First-principles data

Within r2SCAN, Co1 S4 Sc2 in Fd$\bar{3}$m is found to have a volume of 20 Å³ per atom.

Within r2SCAN, N3 Sn1 Sr2 Y1 in P4$_{2}$/mcm is found to have a volume of 20 Å³ per atom.

Hf1 Ti3 in R$\bar{3}$m was studied in r2SCAN, where its volume equals 19 Å³ per atom.

Within r2SCAN+U, ZnCo2O4 in Imma (no spin) is found to have a volume of 9 Å³ per atom.

Rh1 Ta1 Zn1 in P4/mmm was studied in r2SCAN, where its volume equals 15 Å³ per atom.

When BaCl2 (Fm-3m) is measured, the volume is 32.95 Å³/atom (diffraction). BaCl$_{2}$ (barium chloride) in P4$_{2}$/mnm was studied in r2SCAN+rVV10, where its volume equals 39 Å³ per atom.

As measured, B2O3 (P3121) has a volume of 9.05 Å³/atom (diffraction). Within r2SCAN, α-B2O3 in P3121 is found to have a volume of 9 Å³ per atom.

Within r2SCAN, Ca3RuO5 in P21/c is found to have a volume of 13 Å³ per atom.

Within r2SCAN, Co3MoN4 in P-43m is found to have a volume of 11 Å³ per atom.

Mo1 N1 O7 Se1 in P$\bar{1}$ was studied in r2SCAN+rVV10, where its volume equals 14 Å³ per atom.

Within r2SCAN, LaAu2InO4 in P212121 is found to have a volume of 16 Å³ per atom.

O5 Sr1 Zr2 in Cmmm was studied in r2SCAN, where its volume equals 14 Å³ per atom.

CrTiO4 in Cc was studied in HSE06, where its volume equals 10 Å³ per atom.

Bi1 O1 S2 Y1 in P4/nmm was studied in vdW-DF3-opt2, where its volume equals 21 Å³ per atom.

Within r2SCAN+U, Ni1 O4 Sr3 in Immm is found to have a volume of 15 Å³ per atom.

Within r2SCAN+rVV10, Sb1 Se2 in C2/m (spin-unpolarized) is found to have a volume of 27 Å³ per atom.

Within r2SCAN, C4 Re2 Sc1 W2 in P6$_{3}$mc is found to have a volume of 11 Å³ per atom.

As measured, Co2N (Pnnm) has a volume of 9.52 Å³/atom (diffraction). Co$_{2}$N (dicobalt nitride) in Pnnm was studied in r2SCAN, where its volume equals 9 Å³ per atom.

Cl3 Ga1 Mg1 in R3c was studied in r2SCAN, where its volume equals 24 Å³ per atom.

Within r2SCAN, In1 N2 Sc1 in P2/m is found to have a volume of 14 Å³ per atom.

LaTiSbS6 in P21/m was studied in r2SCAN+rVV10, where its volume equals 22 Å³ per atom.

Within r2SCAN+D4, Ge1 Sb4 Se4 in R$\bar{3}$m is found to have a volume of 28 Å³ per atom.

Within r2SCAN+rVV10, Ge1 Sb2 Se7 in P1 is found to have a volume of 29 Å³ per atom.

Ti2RhCu2Ge2Si2 in Pnma (no spin) was studied in r2SCAN, where its volume equals 15 Å³ per atom.